{"formula": "Ca2ZrTeO6", "sg": "No. 12", "xc": "GGA-PBEsol", "remark": "doubtful: it includes the strain energy of another functional's geometry", "E_form [eV atom⁻¹]": -2.5}
{"formula": "SnGeO2", "case": "freestanding sheet, +2.4% uniaxial strain along a shortest lattice vector", "xc": "GGA-PBE", "EA [eV]": 2.5}
{"formula": "Al2InGaSe6", "sg": "No. 146", "case": "at 6 GPa", "xc": "PET-OMAD-S (machine-learned potential)", "V/N [Å^3/atom]": 20}
{"formula": "fluorite titanium dioxide", "sg": "No. 225", "xc": "GGA-PBE", "calculated min. direct gap [eV]": 1.768, "experiment": "TiO2 (anatase, I41/amd): smallest direct gap = 3.5 eV"}
{"formula": "Cd4S2SeTe", "sg": "Pmm2", "case": "at 4.5 GPa", "xc": "rev-vdW-DF2", "distance from Se to its farthest first-shell neighbor [Å]": 2.753, "relative volume variation [%]": -9.822}
{"formula": "W2Mo2S3Te5", "sg": "No. 6", "case": "+1.5% uniaxial strain along [100], other dimensions held", "xc": "optB88-vdW", "CBM effective mass [m₀]": 0.71}
{"formula": "TiSnS4", "sg": "No. 164", "xc": "PET-MAD-S 1.6+D3(BJ) (machine-learned potential)", "V/N [Å^3/atom]": 21}
{"formula": "hcp copper", "xc": "DFT-LDA", "N(E) within ~0.2 eV of EF [states/eV per atom]": 0.312, "avg. Fermi velocity vF [10⁵ m/s]": 9.997}
{"formula": "tetragonal tungsten disilicide", "case": "-3% uniaxial strain along [100]", "xc": "LAK", "V/N [Å^3/atom]": 13, "experiment": "unstrained WSi2 (I4/mmm): volume = 13.48 Å³/atom (diffraction)"}
{"formula": "2H-silver cobalt oxide", "sg": "No. 194", "case": "+1.5% biaxial strain in the (0001) plane", "xc": "r²SCAN", "calculated bandgap energy [eV]": 1.1}
{"formula": "cubic perovskite KMgF3", "sg": "Pm-3m", "case": "+1% biaxial strain in the (110) plane", "xc": "GGA-PBE", "static k value": 7, "experiment": "unstrained KMgF3 (Pm-3m): static permittivity = 5.98"}
{"formula": "SrHfTe6", "case": "freestanding sheet", "xc": "GGA-PBEsol", "remark": "doubtful", "work function φ [eV]": 5.1}